Simulation summary

With rSCAN, we obtain for A15 Mo3Ge (Pm-3n) (remark: doubtful: it includes the strain energy of another functional's geometry) a ΔH_f of -0.18 eV/atom. In experiments on it, the formation enthalpy is -21 kJ/mol. Calculations on In8SnPb (C2/m) with rev-vdW-DF2 (remark: doubtful: it includes the strain energy of another functional's geometry) yield a ΔH_f of 0.00 eV/atom. Calculations on tetragonal ordered Sn0.375Ge0.625 (P-4m2, tetragonal) (+1.5% (110) biaxial strain) with DFT (r2SCAN) (remark: without LO-TO splitting) yield a maximum zone-center phonon frequency (no LO-TO splitting) of 253 cm^-1. With Stillinger-Weber (force field), we obtain for orthorhombic HgCdZn2S3Se (Amm2, orthorhombic) an isotropic shear modulus μ (Hill approximation) of 29.59 GPa, a Hill-averaged Young's modulus of 77.72 GPa, a max. Γ phonon freq. (computed cell) of 431.4 cm^-1, a ΔH_mix relative to Cd3HgS3Se (Amm2) and Zn3HgS3Se (Amm2) of 10.89 meV atom⁻¹, a ν_VRH of 0.313 and a longitudinal sound velocity v_l (polycrystalline) of 4.418 km/s. Calculations on monoclinic gold(III) phosphate (C2/c, monoclinic) with DFT (r2SCAN) (remark: without LO-TO splitting) yield a maximum zone-center phonon frequency (no LO-TO splitting) of 1094 cm^-1. Calculations on orthorhombic MgCa2AsSb (Cmc2_1, orthorhombic) with DFT (r2SCAN) yield an atomic volume of 28.0 Å³ per atom. Calculations on trigonal Bi4As2Se3 (P-3m1, trigonal) with SevenNet-l3i5+D3(BJ) (machine-learned potential) yield a bulk modulus K of 51 GPa. With HSEsol+SOC, we obtain for rutile-type iridium oxide a mean density of states in a window of roughly ±0.2 eV centred on E_F of 0.248 states/eV per atom. With MS-PBEl, we obtain for trigonal ZrHf4S5Se5 (P3m1, trigonal) a direction-averaged hole mass m_h (harmonic mean) of 0.274 m_0. Calculations on ZnWO4 (P2/c) (+1.2% uniaxial strain along [001]) with GW (G0W0 from HSE06) yield a calculated direct band gap of 4.916 eV. With hybrid DFT (HSE06), we obtain for OsGa3 (P42/mnm) (+2.4% biaxial strain in the (001) plane, other dimensions held) a calculated band gap of 1.20 eV. With PET-OMAD-S (machine-learned potential), we obtain for orthorhombic ordered InTe0.5S0.5 (Pmn2_1, orthorhombic) (under uniaxial strain of -1.2% in the [001] direction) an atomic volume of 27.6 Å³ per atom. With hybrid DFT (HSE06), we obtain for monoclinic SnPbBa2Se3S (Pm, monoclinic) a calculated direct band gap of 1.816 eV. Calculations on Ga2TeS (P63mc) (+0.8% biaxial strain in the (0001) plane) with MACE-MPA-0+D3(BJ) (machine-learned potential) (remark: without LO-TO splitting) yield a maximum zone-center phonon frequency (no LO-TO splitting) of 284 cm^-1. Calculations on tetragonal Ag2LaSi2 (I4/mmm, tetragonal) with hybrid DFT (HSE06) yield an atomic volume of 19.8 Å³ per atom. Experimentally, it has a volume of 19.63 Å³/atom (diffraction). With rVV10, we obtain for diindium pentatelluride(I) (Cc, monoclinic) a ΔH_f of -0.19 eV/atom. In the lab, In2Te5 (phase not stated) shows a formation enthalpy of -191.7 kJ/mol. With hybrid DFT (HSE06), we obtain for monoclinic InNi2F8 (C2/m, monoclinic) (remark: not the ground state) a calculated band gap of 0.00 eV. With DFT (r2SCAN), we obtain for CsVOBrCl3 (P1) (+1% biaxial strain in the (100) plane) (remark: doubtful) a one-third of the trace of the high-frequency dielectric tensor of 3.228 and a polarization-averaged long-wavelength refractive index of 1.797. With DFT (PBEsol), we obtain for tetragonal Al2AuBaGe (I4mm, tetragonal) (remark: without LO-TO splitting) a maximum zone-center phonon frequency (no LO-TO splitting) of 281 cm^-1. Calculations on monoclinic HgCd2MgSeTe3 (Cm, monoclinic) with DFT (PBEsol) yield a bulk modulus K of 41 GPa. With DFT (r2SCAN), we obtain for monoclinic HfCu2Ba2Se5 (C2/m, monoclinic) an atomic volume of 25.1 Å³ per atom. With DFT (PBEsol), we obtain for hexagonal AlPd2Y (P6_3/mmc, hexagonal) (at 12 gigapascals) an atomic volume of 16.8 Å³ per atom. With hybrid DFT (HSE06), we obtain for orthorhombic tridymite (silica) (C222_1, orthorhombic) (under uniaxial strain of -0.8% in the [100] direction) a calculated direct band gap of 7.432 eV, a strain-induced change in total energy of 0.167 meV atom⁻¹ and an axial stress under uniaxial loading (tensile positive) of -0.439 GPa. In experiments on unstrained SiO2 (P42/mnm), the optical gap is 8.75 eV (single crystal, 290 K, optical absorption threshold). With DFT (LDA), we obtain for SrCdIn (C2/m) a mean density of states in a window of roughly ±0.2 eV centred on E_F of 0.476 states/eV per atom. Calculations on rhombohedral Zn2Mg2Se3Te (R3m, rhombohedral) with DFT (PBEsol) yield an electron effective mass of 0.13 m_0. Calculations on monoclinic Zn2CdSeTe2 (P2, monoclinic) (under uniaxial strain of +2.4% in the [010] direction) with PET-OMAD-S (machine-learned potential) yield a strain-induced change in total energy of 2.840 meV atom⁻¹ and an axial stress under uniaxial loading (tensile positive) of 1.493 GPa. With DFT (PBEsol), we obtain for Sc2AuAg (P4/mmm) a bulk modulus K of 104 GPa. Calculations on tetragonal GaPd5P (P4/mmm, tetragonal) with optB88-vdW yield a ΔH_f of -0.51 eV/atom. Calculations on LaPtBN (P4/nmm) with MACE-MPA-0 (machine-learned potential) yield a ΔH_f of -1.23 eV/atom. With AM05, we obtain for cubic boron nitride (F-43m, cubic) an atomic volume of 5.8 Å³ per atom. Experimentally, it has a volume of 5.91 Å³/atom (diffraction). Calculations on CmNi2 (Fd-3m) with DFT (PBEsol) (remark: not the ground state) yield an atomic volume of 14.7 Å³ per atom. With WC, we obtain for Ta4V3 (P6/mmm) a mean density of states in a window of roughly ±0.4 eV centred on E_F of 1.066 states/eV per atom.